## Bi₄Se₃Te₃ (No. 5)
PET-OMAD-S (machine-learned potential) results
ΔHf: -0.19 eV atom⁻¹

## SbBr4 (Cmmm)
PBE results
remark: doubtful: it includes the strain energy of another functional's geometry
ΔHf: -0.63 eV atom⁻¹

## GeSi₂N₄ (No. 6), -1% uniaxial strain along [001]
HSE06@PBE results
calculated VBM–CBM gap: 5.04 eV

## Al₄PbSrTe₈ (No. 89)
PBEsol results
remark: doubtful: it includes the strain energy of another functional's geometry
ΔHf: -0.59 eV atom⁻¹

## CdZnSSe (P-6m2)
rev-vdW-DF2 results
V/N: 27.0 Å3/atom

## Mo₂NbZrN₄ (No. 10), -0.75% biaxial strain in the (001) plane
PBEsol results
first-shell N bond distance (max.): 2.256 Å
strain perpendicular to the (001) plane: 0.354 %

## Al₄P₃N (No. 215)
r²SCAN results
V/N: 17.4 Å3/atom

## Mn₂AsBr (No. 156), at 2 GPa
rVV10 results
V/N: 21.8 Å3/atom

## orthorhombic NiTiSi
PBEsol results
V/N: 12.8 Å3/atom
measured: volume = 13.19 Å³/atom (diffraction)

## In2PN (R3m)
PBE results
density of states within about 0.2 eV of the Fermi energy: 0.123 states/eV per atom

## PbCdSSe (No. 160), +2% biaxial strain in the (10-10) plane, other dimensions held
PBEsol results
average nearest-neighbour interatomic distance: 2.826 Å
distance from sulfur to the closest atom in its first coordination shell: 2.729 Å
first-shell S bond distance (max.): 3.016 Å

## CoNiSi4 (R-3m), +1% biaxial strain in the (0001) plane
PBEsol results
density of states within about 0.2 eV of the Fermi energy: 0.187 states/eV per atom
elastic strain energy: 2.652 meV atom⁻¹

## AlScLa₂O₆ (No. 148), +1% uniaxial strain along [1-100]
r²SCAN results
electron effective mass: 0.93 m₀

## Al₄PAs₃ (No. 121)
PET-OMat-S (machine-learned potential) results
ΔHf: -0.52 eV atom⁻¹

## AlCuCoTi (No. 99), +1% uniaxial strain along [100]
PBE results
density of states within about 0.2 eV of the Fermi energy: 0.703 states/eV per atom
Fermi-surface average of vF: 2.992 10⁵ m/s

## Ga3AlN4 (P3m1), -0.75% uniaxial strain along [0001]
GW (G₀W₀@PBE) results
calculated VBM–CBM gap: 3.40 eV
measured: Al0.25Ga0.75N (alloy): optical gap = 4.2 eV (film, nanostructure, 10 K, approximate absorption edge, waveguide layer in GaN quantum dot heterostructure, photoluminescence excitation)